Simulation summary

r²SCAN run on cubic AuInSn (F-43m, #216), constrained to the PtInSn lattice finished: calculated bandgap = 0.00 eV
GW (G0W0 from PBE) run on cubic AlN (Fm-3m, #225), -4.5% biaxial (110) strain at constant perpendicular cell length finished: calculated minimum direct band gap = 8.171 eV [experiment: AlN (F-43m): smallest direct gap 5.93 eV (film, spectroscopic ellipsometry)]
GGA-PBE run on BaSrRu2O6 (Amm2), +0.5% biaxial strain in the (010) plane finished: mean atomic volume = 13.2 Å³/atom
r²SCAN run on Cr3Si-type V3Ge finished: mean atomic volume = 13.3 Å³/atom [experiment: volume 13.61 Å³/atom (diffraction)]
r2SCAN+rVV10 run on MgCoO2 (Cm), +1% biaxial strain in the (100) plane finished: calculated bandgap = 1.13 eV
r2SCAN+rVV10 run on AlB2N3 (R32), at 1 GPa finished: direction-averaged hole mass mh (harmonic mean) = 0.886 m_e
GGA-PBE run on orthorhombic ordered Mg0.25Cd0.5Hg0.25Te (Amm2, #38) finished: heat of formation = -0.48 eV/atom
GGA-PBE run on trigonal GaAlNP (P3m1, #156), +1.6% biaxial (0001) strain at constant perpendicular cell length (remark: without LO-TO splitting) finished: highest optical phonon frequency at Γ = 670 cm^-1